Simulation summary

According to PBEsol, PtCeSi [I4₁md, tetragonal] has an average volume per atom of 20.2 Å^3/atom. According to RPA@r²SCAN, RhMo [P4/mmm, tetragonal] has a formation energy per atom of -0.18 eV/atom. At the HISS level, NbTaN₂ [Pbcm, orthorhombic] (2 + 2 superlattice) shows an average DOS within approximately ±0.4 eV of the Fermi level of 0.119 states/eV per atom. According to EAM (force field), CoTaTi [Fmmm, orthorhombic] has a Voigt–Reuss–Hill shear modulus of 35.73 GPa, a Hill-averaged Young's modulus of 99.19 GPa, a maximum phonon frequency at Γ (simulation cell) of 330.3 cm⁻¹, a Voigt-Reuss-Hill Poisson ratio ν_VRH of 0.388, a polycrystalline longitudinal sound velocity of 4.372 km s⁻¹ and a vt (polycrystal) of 1.870 km s⁻¹. At the HSE06 level, Zn₂Cs₂AsP [P-3m1, trigonal] (2 + 2 superlattice) shows a computed band-gap energy of 0.99 eV. According to HSE06, cubic PbBaO₃ has a computed band-gap energy of 0.00 eV. At the PBEsol+DMFT level, L10 NiCo (1 + 1 superlattice) shows a largest persistent d-electron local moment in the paramagnet of 1.025 μ_B, a largest unscreened (instantaneous) d-shell local moment of 1.670 μ_B and a quasi-particle mass in units of the bare band mass of 2.433. At the PBEsol level, LaYCo2Bi4 [P4mm] (1 + 1 superlattice) shows an average volume per atom of 24.1 Å^3/atom. According to MGGAC, B₂SbP [Pmc2₁, orthorhombic] has an electron effective mass of 0.28 mₑ. At the PBEsol level, Al [Cmcm, orthorhombic] shows an average volume per atom of 17.3 Å^3/atom. As measured, Al (Fm-3m) has a volume of 16.60 Å³/atom (diffraction). At the EAM (force field) level, Pt₃Ti₂ [Cmcm, orthorhombic] shows an average volume per atom of 16.0 Å^3/atom. At the r²SCAN+rVV10 level, MnWO₄ [Cmcm, orthorhombic] (remark: not the ground state) shows a highest spin moment of any atom of 4.320 μ_B. When MnWO4 (P2/c) is measured, the ordered moment is 4.6 μB (for Mn, at a low temperature, by neutron powder diffraction, on a polycrystal). At the HSE12+SOC level, Sc₃GeS₂ [Immm, orthorhombic] shows an average DOS within approximately ±0.4 eV of the Fermi level of 0.231 states/eV per atom. At the HSE12 level, wurtzite HgTe [P6₃mc, hexagonal] shows an average volume per atom of 35.0 Å^3/atom. In experiments on HgTe (F-43m), the volume is 33.85 Å³/atom (diffraction). At the PET-OMat-S (machine-learned potential) level, Ir2Rh4Al3Ga3 [Pmmm] (1 + 1 superlattice) shows a Voigt–Reuss–Hill shear modulus of 74.27 GPa, a Hill-averaged Young's modulus of 197.6 GPa, a Voigt-Reuss-Hill Poisson ratio ν_VRH of 0.331, a polycrystalline longitudinal sound velocity of 5.196 km s⁻¹, a vt (polycrystal) of 2.614 km s⁻¹ and a Debye temperature ΘD from the average sound velocity of 363.6 K. At the r²SCAN level, HfZrCu2Sn4 [P4mm] shows an average volume per atom of 19.9 Å^3/atom. At the PBEsol level, Al₂InNP₂ [P3m1, trigonal] shows an average volume per atom of 18.6 Å^3/atom. According to AM05, Al₂S₂Te [I4₁md, tetragonal] has an orientationally averaged effective hole mass (harmonic average) of 1.721 mₑ. According to r²SCAN, Zr2PtCo3Si2Ge2 [Pmm2] (1 + 1 superlattice) has a volumetric mass density of 8.685 g/cm³, an average nearest-neighbor distance ⟨dNN⟩ of 2.393 Å, an a of 3.884 Å, a unit-cell parameter b of 3.895 Å, a cell length c of 9.551 Å and an average distance between Si and its 4 nearest neighbours of 2.290 Å. At the PBEsol level, AlB2-type CrB₂ shows a total magnetic moment per atom of 0.19 μB per atom. According to revTPSS, Nb2Ru4TiAl [P4/mmm] (1 + 1 superlattice) has an average volume per atom of 14.8 Å^3/atom. At the r²SCAN level, Pt₂Sc₃ [P-3m1, trigonal] shows an average volume per atom of 20.3 Å^3/atom. According to PET-OMat-S (machine-learned potential), Cr₄AsP [P4/nmm, tetragonal] (2 + 2 superlattice) (remark: not the ground state) has an average volume per atom of 14.7 Å^3/atom. According to HSE06, Cd₂Sn₂SeSTe₂ [Pm, monoclinic] has an average DOS within approximately ±0.4 eV of the Fermi level of 0.140 states/eV per atom. According to PET-OMat-S (machine-learned potential), BaAg2ZnGe [Imm2] (remark: doubtful: it relaxed to a cell whose proportions differ from the given one's by over 8%) has a bulk modulus of 50 GPa. At the LDA level, SiGeS4 [P-3m1] (1 + 1 superlattice) shows an electron effective mass of 0.40 mₑ. According to HSE06+D3(BJ), a freestanding sheet of Co₂AsTe₂ (two layers, parallel, Te over Te) has an average DOS within approximately ±0.2 eV of the Fermi level of 0.160 states/eV per atom. According to HSE06, Mg3ZnS4 [P-43m] has an average volume per atom of 21.9 Å^3/atom. According to r²SCAN, RuVTa₂ [P4/mmm, tetragonal] has an average DOS within approximately ±0.4 eV of the Fermi level of 0.558 states/eV per atom. According to r²SCAN, HgAs₂ [P6₃/mmc, hexagonal] (remark: doubtful: it includes the strain energy of another functional's geometry) has a formation energy per atom of 0.05 eV/atom. According to PET-OMat-S (machine-learned potential), orthorhombic NiMnSi has an average volume per atom of 12.0 Å^3/atom. At the TPSS level, Fe2NiGa [F-43m] shows a formation energy per atom of -0.22 eV/atom.